Computed values

HSE06 run on Zr3O (R-3c) finished: electronic DOS in a window of about ±0.2 eV centered on the Fermi energy = 0.256 states/eV per atom
r2SCAN run on TiPd3 (Pmmn) finished: electronic DOS in a window of about ±0.2 eV centered on the Fermi energy = 0.482 states/eV per atom
PBEsol run on Y-Ni-Pb compound YNiPb2 (Cmcm) finished: electronic DOS in a window of about ±0.2 eV centered on the Fermi energy = 0.486 states/eV per atom
r2SCAN run on titanium chromium antimonide (Ti6CrSb2) (Amm2), under uniaxial strain of -1% in the [001] direction finished: electronic DOS in a window of about ±0.2 eV centered on the Fermi energy = 0.945 states/eV per atom
LDA run on LaNi4Ag (F-43m), on the lattice of LaPt4Ag finished: electronic DOS in a window of about ±0.2 eV centered on the Fermi energy = 1.391 states/eV per atom, degree of spin polarisation around E_F = -10.88 %, maximum local spin moment = 0.121 μ_B
PBEsol run on CdIn8 (I4/mmm), at 2 GPa finished: electronic DOS in a window of about ±0.2 eV centered on the Fermi energy = 0.412 states/eV per atom
SCAN+rVV10 run on strontium ruthenium sulfide (Sr2RuS4) (I4/mmm), under an applied pressure of 1 GPa finished: electronic DOS in a window of about ±0.2 eV centered on the Fermi energy = 0.617 states/eV per atom
HSE06 run on NaCl-type yttrium monoselenide finished: electronic DOS in a window of about ±0.2 eV centered on the Fermi energy = 0.424 states/eV per atom, Fermi-surface average of v_F = 10.01 10⁵ m/s
HSE06 run on Pd-Cu-Al compound PdCu2Al3 (P4/mmm) finished: electronic DOS in a window of about ±0.2 eV centered on the Fermi energy = 0.170 states/eV per atom
PBEsol+SOC run on hafnium chromium nitride (Hf4CrN4) (I4/m) finished: electronic DOS in a window of about ±0.2 eV centered on the Fermi energy = 0.290 states/eV per atom, maximum local spin moment = 0.381 μ_B, largest absolute orbital contribution to an atom's magnetic moment = 0.005 μ_B
rVV10 run on Pd-Ag compound Pd4Ag5 (Immm) finished: electronic DOS in a window of about ±0.2 eV centered on the Fermi energy = 0.442 states/eV per atom
HSE06 run on MnCoGe (P63/mmc), -1.5% uniaxial strain along [11-20] finished: electronic DOS in a window of about ±0.2 eV centered on the Fermi energy = 0.284 states/eV per atom, degree of spin polarisation around E_F = -17.22 %, maximum local spin moment = 3.954 μ_B [experimental value: MnCoGe (hexagonal Ni2In-type, P63/mmc): ordered moment = 2.4 μB (for Mn, NMR)]
HSE06 run on TiMo (P4/nmm), on the lattice of MoW finished: electronic DOS in a window of about ±0.2 eV centered on the Fermi energy = 1.029 states/eV per atom, Fermi-surface average of v_F = 4.223 10⁵ m/s
HSE03 run on zirconium osmium silicide (Zr2OsSi2) (C2/m), using the Zr2FeSi2 cell parameters finished: electronic DOS in a window of about ±0.2 eV centered on the Fermi energy = 0.297 states/eV per atom
r²SCAN+rVV10 run on InBiS2 (R-3m) finished: electronic DOS in a window of about ±0.2 eV centered on the Fermi energy = 0.132 states/eV per atom
r²SCAN+D3(BJ) run on Nb-Mo compound Nb7Mo (P4/mmm), biaxially strained by +1.5% in the (110) plane, cell otherwise fixed finished: electronic DOS in a window of about ±0.2 eV centered on the Fermi energy = 1.288 states/eV per atom, average of the two in-plane principal stresses (tension taken as positive) = 5.570 GPa